First-principles data

| Crystal | Symmetry | System | Theory | Remark | Result | experiment |
|---|---|---|---|---|---|---|
| Al2AsSb | P-4m2 | on the lattice of Ga2AsSb | PET-MAD-S 1.6 (machine-learned potential) | - | elastic constant C44 44.44 GPa; Poisson's ratio (Hill average) 0.269; longitudinal speed of sound in a polycrystal 5.115 km/s; transverse speed of sound in a polycrystal 2.875 km/s; elastic Debye temperature 322.4 K | - |
| orthorhombic O3PbZr | No. 38 | +2% biaxial strain parallel to (001) | RPBE | - | mean electron effective mass 0.36 m_e | - |
| rhombohedral Al2BiO6Ti | No. 146 | - | PBE | - | net magnetic moment 0.10 μB/atom | - |
| monoclinic LuO7ScSi2 | No. 5 | +3% biaxial strain parallel to (001) | PBEsol | - | volume 12.2 Å³/atom | - |
| rhombohedral B2O6PbSn | No. 148 | - | PBEsol | - | volume 12.1 Å³/atom | - |
| orthorhombic ordered CdS0.5Se0.5 | No. 24 | -1% biaxial strain parallel to (001) | r2SCAN | - | mean electron effective mass 0.12 m_e | - |
| orthorhombic Mn3O8V | No. 47 | +0.5% biaxial strain parallel to (010) | PBE | - | longest distance from O to its first shell of neighbours 1.944 Å; strain normal to the (010) plane -0.164 % | - |
| Y2Sc5AlN8 | P4/mmm | - | PBEsol | - | elastic constant C44 148.2 GPa; Poisson's ratio (Hill average) 0.207; longitudinal speed of sound in a polycrystal 9.041 km/s; transverse speed of sound in a polycrystal 5.495 km/s; elastic Debye temperature 795.8 K | - |
| hexagonal Mg2Ni | No. 180 | at p = 20 GPa | PBEsol | - | density of states within about 0.4 eV of the Fermi level 0.424 states/eV per atom | - |
| tetragonal CuO5Zn4 | No. 119 | - | PBEsol | - | density of states within about 0.2 eV of the Fermi level 0.300 states/eV per atom; spin polarisation near the Fermi level -61.69 %; largest spin moment on one atom 0.558 μB | - |
| tetragonal NbO6SnSr2 | No. 83 | - | PBE | - | formation energy -2.51 eV/atom | - |
| trigonal N3VZr2 | No. 164 | constrained to the Zr2NbN3 lattice | MS2 | - | density of states within about 0.2 eV of the Fermi level 0.591 states/eV per atom; spin polarisation near the Fermi level 52.37 %; largest spin moment on one atom 1.924 μB | - |
| orthorhombic ordered W0.75Mo0.25SeTe | No. 25 | -1.5% biaxial strain parallel to (010) | PBE+D3(BJ) | - | volume 21.7 Å³/atom | - |
| ScInGaN3 | Imm2 | - | PBE | - | lattice constant a 3.175 Å; lattice constant b 4.599 Å; lattice constant c 9.448 Å; density 6.535 g/cm³; mean distance to the nearest neighbour 2.182 Å | - |
| KH2PO3Se | Cm | - | PBEsol | - | lowest optical phonon at the zone centre (negative if imaginary) 78.32 cm⁻¹; mean electronic relative permittivity 3.009; long-wavelength refractive index (mean over directions) 1.735 | - |
| orthorhombic C9Si7 | No. 25 | - | r2SCAN+rVV10 | - | lattice constant a 6.129 Å; lattice constant b 6.489 Å; lattice constant c 5.337 Å; density 2.384 g/cm³; mean distance to the nearest neighbour 1.686 Å; shortest distance from C to its first shell of neighbours 1.508 Å | - |
| tetragonal Al2CoRu | No. 123 | +6.75% shear, axes [110] and [001] | MACE-MPA-0 (machine-learned potential) | - | lowest optical phonon at the zone centre (negative if imaginary) 164.2 cm⁻¹ | - |
| orthorhombic Hf2K2O5 | No. 52 | -2.25% biaxial strain in (001), no Poisson relaxation | PBEsol | - | theoretical band gap 4.48 eV | - |
| Hg2Re2O7 | Fd-3m | - | PBE | doubtful: it includes the strain energy of another functional's geometry | formation energy -1.12 eV/atom | - |
| tetragonal ordered PbSnTe0.5S0.5Se | No. 123 | +1.5% biaxial strain parallel to (100) | r2SCAN+rVV10 | - | energy relative to the unstrained cell 3.725 meV/atom; mean in-plane stress, positive in tension 1.329 GPa | - |
| CoRuPt2Ni4 | Pmmm | - | SevenNet-l3i5 (machine-learned potential) | without LO-TO splitting | highest zone-center phonon frequency 256 cm-1 | - |
| trigonal ordered Ga0.625Al0.375N | No. 156 | +1% strain along the [1-100] axis, no transverse cell relaxation | PBEsol | - | mean electron effective mass 0.22 m_e | - |
| hcp Ti | - | at p = 4 GPa | PBEsol | - | volume 16.1 Å³/atom | Ti (P63/mmc) at ambient pressure: volume 17.64 Å³/atom (diffraction) |
| InGaS2 | P3m1 | - | r2SCAN+D3(BJ) | - | density 4.337 g/cm³; mean distance to the nearest neighbour 2.428 Å; lattice constant a 3.717 Å; lattice constant c 23.87 Å; mean distance from the S site to its 3 nearest neighbours 2.428 Å | - |